First-principles data

formula & symmetry & case & theory & remark & result & measured \\
\hline
(100) CoCuYP$_{2}$ surface & I-4m2 & slab thickness = 7.7 Å & DFT (PBE) & - & work function 3.8 eV & - \\
(10-11) ilmenite-type TiZnO$_{3}$ surface & R-3 & slab thickness = 8.4 Å & DFT (PBEsol) & - & mean distance to the nearest neighbour 1.856 Å; distance between the film's outermost nuclei 7.855 Å; shortest distance between two atoms 1.740 Å & - \\
HfTiS2Se2 & P2/m & sheet, 2 layers & DFT (PBE) & doubtful & density of states within about 0.2 eV of the Fermi level 0.109 states/eV per atom & - \\
ZnSiN2 & P3m1 & (11-20) surface, 4.6 Å film & PW91 & - & electron affinity 4.4 eV & - \\
(110) B2 ScMg surface & - & slab thickness = 7.6 Å & RPBE & doubtful: it includes the strain energy of another functional's geometry & surface energy 1.0 J/m² & - \\
InGa3TeSe3 & P1 & neutral Se-on-Te antisite (site 1 of 2), 32-atom cell & PBE+D3(BJ) & - & mean outward shift of the defect site's first shell of neighbours -0.057 Å; largest shift of a host atom 0.075 Å & - \\
TaVC$_{2}$ & P-6 & - & DFT (PBE) & - & lattice constant a 5.095 Å; lattice constant c 5.893 Å; density 9.623 g/cm³; mean distance to the nearest neighbour 2.075 Å; mean distance from V to its 3 nearest neighbours 2.052 Å & - \\
Co & Fm-3m & - & DFT (PBE) & - & density of states within about 0.4 eV of the Fermi level 1.142 states/eV per atom; spin polarisation near the Fermi level -69.08 %; largest spin moment on one atom 1.630 μB; Drude plasma energy (mean over directions) 7.405 eV; resistivity times mean free path, ρλ (mean over directions) 4.573 10⁻¹⁶ Ω m² & Co (P63/mmc): plasma energy = 3.97 eV (Drude fit by eye to infrared optical constants), product of resistivity and mean free path = 12.2 10⁻¹⁶ Ω m² (film, by Fuchs' model, Fuchs-Sondheimer fit of resistivity against thickness); Co (cubic close-packed (fcc), nanocrystalline, Fm-3m): ordered moment = 1.8 μB (film, 21.6 nm, for Co, 300 K, SQUID magnetometry) \\
ordered Mg$_{0.25}$Cd$_{0.25}$Zn$_{0.5}$O & Amm2 & - & DFT (PBE) & - & theoretical widest gap near the Fermi level 0.756 eV; theoretical gap between filled and empty levels 0.756 eV & - \\
Cr8CN3 & C222 & - & DFT (PBEsol) & doubtful: the average over energy may be far from the value at the Fermi level itself, and can even change the other way & density of states within about 0.4 eV of the Fermi level 0.877 states/eV per atom & - \\
AuIn4 & Ccce & (110) surface, 5.6 Å film & DFT (PBEsol) & - & surface energy 0.6 J/m² & - \\
YVSi2 & Pmc21 & - & DFT-LDA & - & theoretical band gap 0.0 eV & - \\
Co$_{4}$Sc$_{3}$LaTe$_{4}$ & P-43m & - & DFT (PBE) & - & electron effective mass 0.65 electron masses & - \\
MoSSe & P6$_{3}$mc & - & PBE+D3(BJ) & - & theoretical band gap 0.7 eV & MoSSe (P3m1): optical gap = 1.68 eV (film, 1 layer, photoluminescence) \\
TiSi & Pnma & ε$_{biaxial}$ = +2.4%, strain plane (100) & RPBE & - & density of states within about 0.4 eV of the Fermi level 0.444 states/eV per atom & - \\
FeB & Cmcm & (001) surface, 8.9 Å film & r2SCAN meta-GGA & - & density of states within about 0.2 eV of the Fermi level 0.563 states/eV per atom; spin polarisation near the Fermi level -53.32 %; largest spin moment on one atom 2.090 μB & - \\
SnSSe & C2/m & 2D form, 2-layer slab & DFT-LDA & - & cleavage energy 0.2 J/m² & - \\
Bi$_{3}$SbS$_{2}$TeSe$_{3}$ & Cm & - & rev-vdW-DF2 & - & theoretical band gap 0.3 eV & - \\
(010) ordered Hf$_{0.5}$Zr$_{0.5}$O$_{2}$ surface & P2$_{1}$/m & slab thickness = 5.4 Å & HSE06 hybrid DFT & doubtful: the cell's symmetry or starting geometry may have kept it from a lower structure & electron affinity 1.8 eV & - \\
1T-TiS2 & P-3m1 & P substituting for S, under +1.5% of biaxial strain in the (0001) plane, 1 in 18 & vdW-DF2 & - & density of states within about 0.4 eV of the Fermi level 0.219 states/eV per atom & - \\
cubic BAs & - & sulfur at the arsenic position (S$_{As}$), sublattice concentration 1/16 & PBE+D3(BJ) & doubtful: it includes the strain energy of another functional's geometry & substitution energy 1.1 eV & - \\
PtPdF$_{6}$ & R-3 & - & DFT (PBE) & - & density of states within about 0.2 eV of the Fermi level 1.181 states/eV per atom & - \\
(110) Al$_{2}$NiCo surface & P4/mmm & slab thickness = 8.0 Å & DFT (PBEsol) & - & density of states within about 0.2 eV of the Fermi level 0.608 states/eV per atom & - \\
(001) Si surface & Ia-3 & 6.7 Å thick hydrogen-passivated film & PET-OMat-S (machine-learned potential) & - & surface energy relative to the bulk and H2 molecules 0.009 J/m² & - \\